According to DFT-HSE06, calcium difluoride [P6_3/mmc, No. 194] (at 8 GPa) has an atomic volume of 11.2 A^3/atom. Experimentally, CaF2 (Fm-3m) at ambient pressure has a volume of 13.58 Å³/atom (diffraction). According to SOGGA11, AgNiI4 [C2, No. 5] has a total magnetic moment per atom of 0.00 μ_B/atom. According to DFT-r2SCAN, ordered Ge1.5Si1.5C [Pm, No. 6] has a lattice parameter a of 5.948 Å, a unit-cell edge length b of 3.515 Å, a cell parameter along the c axis of 6.205 Å, a mass per unit volume of 4.176 g/cc, a mean NN distance of 1.989 Å and a lattice parameter β (conventional cell) of 91.01 deg. According to DFT-PBEsol, W2GaC [R3m, No. 160] has a lowest zone-centre optic mode frequency (negative when imaginary) of 99.06 1/cm. According to OFR2, FeGaO4 [I4_1md, No. 109] (+1.6% biaxial strain in the (001) plane) has a total magnetic moment per atom of 0.00 μ_B/atom. At the DFT-PBEsol level, 21R-carborundum [R3m, No. 160] (+6.75% shear strain between [1-100] and [0001]) (remark: doubtful) shows an effective mass of electrons of 0.44 m₀. As measured, unstrained SiC (α, P63mc) has an electron mass of 0.6 m_e (averaged effective mass). At the EAM (force field) level, FePtPdCu [I-4m2, No. 119] shows a bulk modulus B of 182 GPa. According to DFT-r2SCAN, ordered Hf0.5Zr0.5C [P4/mmm, No. 123] has a computed band gap E_g of 0.00 eV. At the DFT-r2SCAN level, ordered Cu3Si0.5Ge0.5 [Pmm2, No. 25] (-3% uniaxial strain along [100]) shows a lattice parameter a of 4.002 Å, a unit-cell edge length b of 5.266 Å, a cell parameter along the c axis of 4.529 Å, a mass per unit volume of 8.385 g/cc, a mean NN distance of 2.495 Å and a min. Si–1NN distance of 2.474 Å. At the DFT-r2SCAN level, a free-standing 2D crystal of MoSSe shows a lattice parameter a of 3.250 Å, a mean NN distance of 2.451 Å and a distance between the outermost atomic planes of 3.209 Å. According to DFT-PBEsol, FeCu7 [I4/mmm, No. 139] (on the lattice of FePd7) has a total magnetic moment per atom of 0.40 μ_B/atom. According to r²SCAN+rVV10, In5MnPt6 [Immm, No. 71] has a computed band gap E_g of 0.00 eV. At the DFT-r2SCAN level, BaSrIrMg [R3m, No. 160] (+1.2% biaxial strain in the (0001) plane) shows an atomic volume of 38.0 A^3/atom. According to DFT (LDA), YAg2Ga2 [I4/mmm, No. 139] (remark: doubtful: it includes the strain energy of another functional's geometry) has a formation energy from the elements of -0.42 eV/atom. According to MACE-MPA-0 (machine-learned potential), ordered Sn0.25Ge0.5Si0.25Te2 [P-4, No. 81] has a lowest zone-centre optic mode frequency (negative when imaginary) of 23.69 1/cm. According to DFT-HSE06, CaIrGeSn [Cmc2_1, No. 36] (at 2 GPa) has an electronic density of states near the Fermi level (within about 0.2 eV) of 0.276 states/eV per atom. At the PET-OMat-S (machine-learned potential) level, CsHAs2MoO9 [P2_1/c, No. 14] shows a bulk modulus B of 19 GPa. At the DFT-r2SCAN level, Pt2Ni3 [I4/mmm, No. 139] shows an atomic volume of 12.6 A^3/atom. At the DFT-HSE06 level, HgMnTe2 [P3m1, No. 156] (on the lattice of HgZnTe2) (remark: doubtful) shows a computed band gap E_g of 0.78 eV. According to PET-OMat-S (machine-learned potential), ZrIrAs [P4/nmm, No. 129] has an atomic volume of 20.5 A^3/atom. At the DFT-PBEsol level, In2TiF6 [P-3m1, No. 164] (+2.4% uniaxial strain along [1-100]) shows an atomic volume of 15.9 A^3/atom. At the SOGGA level, Ti3MoSi4 [Pmmm] (+1.5% biaxial strain in the (001) plane) shows an electronic density of states near the Fermi level (within about 0.2 eV) of 0.606 states/eV per atom, an energy difference ΔE with respect to the unstrained lattice of 3.359 meV atom⁻¹ and a mean in-plane stress σ_∥ (positive = tensile) of 2.696 GPa. At the DFT-HSE06 level, CsKVF2Br4 [I-4m2, No. 119] (remark: doubtful) shows an effective mass of electrons of 8.92 m₀. At the rVV10 level, BiAs7S12 [Pm, No. 6] shows an atomic volume of 23.2 A^3/atom.